We ran PET-OMAD-S (machine-learned potential) on NbWTi2O8 in P2/m (+2% biaxial strain in the (010) plane) and found that its energy relative to the unstrained cell is 9.855 meV/atom and its mean in-plane stress, positive in tension is 7.200 GPa. We ran PBEsol on Bi2O6PbTi in R3 (ε_biax = +2% in the (0001) plane) and found that its mean electron effective mass is 0.82 m_e. When ordered CGe1.5Si3.5 in Cm is calculated with r²SCAN, the volume is 17.7 Å³/atom. When HgO4SbV in P4322 is calculated with PBE+U, the lattice constant a is 7.083 Å and the lattice constant c is 9.369 Å. When Ag2Cu7NiPt2 in Pmm2 (ε_biax = +1% in the (001) plane) is calculated with RPBE, the density of states within about 0.4 eV of the Fermi level is 0.449 states/eV per atom. We ran SevenNet-l3i5 (machine-learned potential) on ordered CaMg0.5Zn1.5O3 in R3 and found that its shear modulus (Hill average) is 29.45 GPa, its Young's modulus (Hill average) is 80.34 GPa, its elastic constant C11 is 135.9 GPa, its elastic constant C12 is 77.66 GPa, its elastic constant C13 is 79.35 GPa and its elastic constant C33 is 141.4 GPa. We ran r²SCAN on LaLi3Mn2 in P6/mmm (+2.4% [1-100] uniaxial strain) and found that its density of states within about 0.4 eV of the Fermi level is 0.530 states/eV per atom and its largest spin moment on one atom is 3.862 μB. We ran r²SCAN on a 2D slab of NbSe2 (niobium(IV) selenide) and found that its work function is 5.64 eV. We ran RPBE on rock-salt yttrium monobismuthide and found that its Poisson's ratio (Hill average) is 0.262, its longitudinal speed of sound in a polycrystal is 3.424 km/s, its transverse speed of sound in a polycrystal is 1.944 km/s and its elastic Debye temperature is 201.6 K. When CsRbGe2Cl6 in Pm (-1.6% uniaxial strain along [100]) is calculated with PBEsol (remark: doubtful), the hole mass (harmonic mean over directions) is 1.916 m_e. We ran PBEsol on GePdPtSi in Pm (-3% [100] uniaxial strain) and found that its density of states within about 0.2 eV of the Fermi level is 0.253 states/eV per atom, its energy relative to the unstrained cell is 7.390 meV/atom and its uniaxial stress, positive in tension is -5.062 GPa. We ran PBE on W2MnNi3Ga2 in Pn-3m and found that its volume is 12.9 Å³/atom. We ran PBE on As4BaCrK5 in Cc and found that its net magnetic moment is 0.09 μB/atom. We ran GFN1-xTB (tight binding) on ordered Mg0.5Zn0.5Ga2O4 in F-43m and found that its volume is 11.3 Å³/atom. When SnSi2Ge3 in P3m1 is calculated with GFN1-xTB (tight binding) (remark: without LO-TO splitting), the highest zone-center phonon frequency is 348 cm-1. We ran PBE on cubic indium(III) phosphide in F-43m (-1.5% [110] uniaxial strain) and found that its lowest optical phonon at the zone centre (negative if imaginary) is 290.9 cm⁻¹. When TiVO4 in Pc (+1.5% biaxial strain in the (010) plane) is calculated with PET-OMat-S (machine-learned potential), the volume is 10.7 Å³/atom. We ran PBE on CrO4Re in Immm and found that its volume is 10.5 Å³/atom. In the lab, CrO4Re (C2/m) shows a volume of 10.23 Å³/atom (diffraction). We ran r2SCAN+rVV10 on PbCdI4 in P3m1 and found that its lowest optical phonon at the zone centre (negative if imaginary) is 15.62 cm⁻¹. We ran PBE+U on CdCrGeO5 in C2/c and found that its net magnetic moment is 0.25 μB/atom. We ran PBE on SrSi (strontium monosilicide) in Cmcm (lattice fixed to that of CaSi) and found that its calculated band gap is 0.00 eV. We ran PBE+D4 on F3Li2Na in P-3m1 (remark: doubtful: it includes the strain energy of another functional's geometry) and found that its energy relative to the P2/m order is -21.45 meV/atom. When TlInTe5 in I-4 (I-4 order with 33% unlike pairs) is calculated with MACE-MPA-0 (machine-learned potential), the formation energy is -0.16 eV/atom. We ran r²SCAN on Na5YSe2S2 in P21 and found that its calculated band gap is 3.20 eV.